DFT results

When KPO3 (R3m) is calculated with DFT-PBEsol, the elastic Debye temperature is 192.1 K.

When tetragonal ScRhFeCd (I4̄m2, No. 119) is calculated with DFT-PBEsol, the lattice constant a is 4.452 Å, the lattice constant c is 6.274 Å, the density is 8.442 g/cm³, the mean distance to the nearest neighbour is 2.723 Å and the mean distance from Fe to its 8 nearest neighbours is 2.723 Å.

When RbSbCl3F (P1) is calculated with DFT-r2SCAN (remark: doubtful), the hole mass (harmonic mean over directions) is 1.952 m_e.

When orthorhombic Zr₂Hf₂CoIrSi₄ (C222, No. 21) (on the lattice of Zr2Ta2CoIrSi4) is calculated with BLYP, the calculated band gap is 0.00 eV.

When monoclinic AlIn₃SnO₈ (Cm, No. 8) is calculated with DFT-HSE06, the calculated band gap is 3.16 eV.

We ran HSE12s on LiBO2 (I-42d) and found that its calculated smallest direct gap is 9.640 eV. Experiment gives LiBO2 (P21/c) an optical gap of 7.56 eV (vacuum-UV transmission cutoff).

When ilmenite-type MgSnO₃ is calculated with r2SCAN+D3(BJ), the mean electronic relative permittivity is 3.565, the long-wavelength refractive index (mean over directions) is 1.888 and the birefringence (extraordinary less ordinary index) is -0.089.

We ran DFT-HSE06 on rhombohedral MgSnCu₃Ag (R3m, No. 160) and found that its calculated band gap is 0.00 eV.

When rhombohedral Ti₂Fe₃P₂ (R3m, No. 160) is calculated with DFT-PBEsol, the bulk modulus is 233 GPa.

We ran DD-PBE0 on rhombohedral CaNaSCl (R3m, No. 160) and found that its calculated smallest direct gap is 5.422 eV.

When layered LiCoO2 (R-3m) (+3.6% uniaxial strain along [1-100]) is calculated with DFT-PBEsol, the volume is 8.0 Å³ per atom. Measurements on unstrained LiCoO2 (R-3m) find a volume of 8.06 Å³/atom (diffraction).

We ran rVV10 on cubic Sn₆SiO₈ (F4̄3m, No. 216) and found that its longitudinal speed of sound in a polycrystal is 3.715 km/s, its transverse speed of sound in a polycrystal is 2.050 km/s and its elastic Debye temperature is 254.6 K.

When monoclinic NbV₂Zn₃ (C2/m, No. 12) is calculated with DFT (LDA), the volume is 13.3 Å³ per atom.

We ran DFT-PBEsol on orthorhombic ordered AlP₀.₂₅As₀.₇₅ (Pmm2, No. 25) (remark: doubtful) and found that its mean electronic relative permittivity is 9.264, its mean lattice thermal conductivity at 300 K is 43.03 W/(m K), its mean lattice thermal conductivity at 300 K with a single isotope of each element is 43.03 W/(m K) and its long-wavelength refractive index (mean over directions) is 3.044.

We ran DFT-r2SCAN on monoclinic ordered GeS₀.₄Se₀.₂Te₀.₄ (C2/m, No. 12) (remark: doubtful: the gap is so narrow that the bands may be inverted) and found that its hole mass (harmonic mean over directions) is 0.029 m_e.

We ran SevenNet-l3i5+D3(BJ) (machine-learned potential) on hexagonal Xe (P6₃/mmc, No. 194) (at 1.5 GPa) (remark: without LO-TO splitting) and found that its highest zone-center phonon frequency is 64 cm⁻¹.

We ran r2SCAN+D3(BJ) on Sn2O3 (C2/m) (-2% biaxial strain in the (001) plane) and found that its longest distance from O to its first shell of neighbours is 2.141 Å and its strain normal to the (001) plane is 0.661 %.

When Li2InCl3 (Immm) is calculated with DFT-PBEsol (remark: without LO-TO splitting), the highest zone-center phonon frequency is 348 cm⁻¹.

When monoclinic VPtGe (P2₁/m, No. 11) is calculated with DFT-PBEsol, the bulk modulus is 206 GPa.

When trigonal Ca₂Cu₃ (P3̄m1, No. 164) is calculated with PET-MAD-S 1.6 (machine-learned potential), the elastic constant C44 is 11.28 GPa, the Poisson's ratio (Hill average) is 0.284, the longitudinal speed of sound in a polycrystal is 4.139 km/s, the transverse speed of sound in a polycrystal is 2.272 km/s and the elastic Debye temperature is 261.7 K.

We ran SevenNet-l3i5 (machine-learned potential) on tetragonal Ti₄Cr (I4/m, No. 87) and found that its elastic constant C44 is 0.93 GPa, its Poisson's ratio (Hill average) is 0.467, its longitudinal speed of sound in a polycrystal is 4.822 km/s, its transverse speed of sound in a polycrystal is 1.199 km/s and its elastic Debye temperature is 162.0 K.

When orthorhombic Ca₂Rh₂Zn (Immm, No. 71) is calculated with HISS (remark: doubtful: it relaxed to a cell whose proportions differ from the given one's by over 8%), the volume is 20.1 Å³ per atom.

We ran DFT-PBEsol on Ca5Mg (P-6m2) and found that its density of states within about 0.2 eV of the Fermi level is 1.218 states/eV per atom, its Drude plasma energy (mean over directions) is 3.075 eV, its Drude plasma energy (in the basal plane) is 2.624 eV, its Drude plasma energy (along c) is 3.820 eV, its resistivity times mean free path, ρλ (mean over directions) is 20.49 10⁻¹⁶ Ω m² and its resistivity times mean free path, ρλ (in the basal plane) is 24.98 10⁻¹⁶ Ω m².

When CdBe3S3Se (Pmm2) (-1.5% uniaxial strain along [100]) is calculated with DFT-HSE06, the longest distance from Cd to its first shell of neighbours is 2.502 Å and the mean transverse strain is 0.330 %.

We ran PET-MAD-S 1.6+D3(BJ) (machine-learned potential) on tetragonal Be₂PAt (I4̄2d, No. 122) and found that its volume is 20.2 Å³ per atom.

We ran DFT (LDA) on orthorhombic ordered Hf₀.₅Zr₀.₅O₂ (Cmmm, No. 65) (at 6 GPa) and found that its calculated smallest direct gap is 3.769 eV.

When tetragonal Ge₂CSi₅ (I4̄, No. 82) is calculated with DFT-HSE06, the density is 3.516 g/cm³, the mean distance to the nearest neighbour is 2.103 Å, the lattice constant a is 5.223 Å, the lattice constant c is 10.31 Å, the mean distance from Ge to its 4 nearest neighbours is 2.402 Å and the mean distance from C to its 4 nearest neighbours is 1.940 Å.

When Ti2VMoC4 (P2/m) is calculated with DFT-r2SCAN, the density is 6.134 g/cm³, the mean distance to the nearest neighbour is 2.129 Å, the lattice constant a is 5.232 Å, the lattice constant b is 3.022 Å, the lattice constant c is 5.271 Å and the β of the conventional cell is 109.3 °.

When rhombohedral In₇P₅Sb₂ (R3m, No. 160) is calculated with PET-OMat-S (machine-learned potential), the elastic constant C44 is 19.74 GPa, the Poisson's ratio (Hill average) is 0.292, the Vickers hardness (empirical estimate) is 3.552 GPa, the longitudinal speed of sound in a polycrystal is 4.041 km/s, the transverse speed of sound in a polycrystal is 2.192 km/s and the elastic Debye temperature is 236.7 K.

We ran AM05 on orthorhombic Sr₂HfSe₄ (Pbam, No. 55) (remark: doubtful: it includes the strain energy of another functional's geometry) and found that its formation energy is -1.68 eV per atom.

When W2TiSi2C5 (R3m) (+3% uniaxial strain along [0001], other dimensions held) is calculated with DFT-PBEsol, the density of states within about 0.2 eV of the Fermi level is 0.363 states/eV per atom, the energy relative to the unstrained cell is 13.01 meV/atom and the uniaxial stress, positive in tension is 11.59 GPa.

We ran DFT-r2SCAN on trigonal BaLaZn₂Si₂ (P3̄m1, No. 164) (-1% biaxial strain in the (0001) plane) and found that its calculated band gap is 0.00 eV.